Calculated properties

intermetallic MnAl12 (space group #204), -0.75% (001) biaxial strain / DFT-PBEsol / V/N: 15.6 Å^3/atom
intermetallic Ta5Al (space group #12), at 6 GPa / EAM (force field) (remark: doubtful: it relaxed to a cell whose proportions differ from the given one's by over 8%) / V/N: 17.5 Å^3/atom
InGaAs2 (space group Fd-3m) / DFT-PBEsol / V/N: 20.6 Å^3/atom
intermetallic Ni2Cu4SnBi7 (space group #6) / DFT-PBEsol / V/N: 21.8 Å^3/atom
Zn4SeSTe2 (space group #82) / SevenNet-l3i5 (machine-learned potential) / V/N: 25.5 Å^3/atom
body-centered cubic Ag, [001] axis strained uniaxially by +1.2% / EAM (force field) / V/N: 17.2 Å^3/atom [experiment: unstrained Ag (Fm-3m): volume 17.05 Å³/atom (293 K, diffraction)]
Al2CoNi2FeMn2 (space group #115) / DFT-r2SCAN (remark: doubtful: the cells may be in different spin or electronic states, so their differences needn't come from the stated change) / V/N: 11.7 Å^3/atom
SrPtGa2Si (space group I4mm), at 2.5 GPa / DFT-r2SCAN / V/N: 19.3 Å^3/atom
barium copper oxide (BaCuO2) (space group #65) / DFT-PBEsol / V/N: 14.9 Å^3/atom
spinel Co2MgO4 / DFT-r2SCAN / V/N: 9.4 Å^3/atom
InAlGaPdIr2Ta3 (space group #6), [001] axis strained uniaxially by -0.75% / PET-OMat-S (machine-learned potential) / V/N: 16.4 Å^3/atom
platinum thallium fluoride (PtTl2F6) (space group #164), [1-100] axis strained uniaxially by -1.5% / DFT-r2SCAN / V/N: 16.1 Å^3/atom
Zr4SeS5Te2 (space group P1) / r²SCAN+D3(BJ) / V/N: 25.5 Å^3/atom
Ga7NP3As3 (space group R3m), at 3 GPa / MACE-MPA-0 (machine-learned potential) / V/N: 20.0 Å^3/atom
cubic perovskite SrNbO3 (space group Pm-3m), at 5 GPa / optB86b-vdW / V/N: 13.1 Å^3/atom [experiment: SrNbO3 (Pnma) at ambient pressure: volume 13.07 Å³/atom (diffraction)]
NbRb2O3F (space group #107) / DFT-PBEsol / V/N: 16.4 Å^3/atom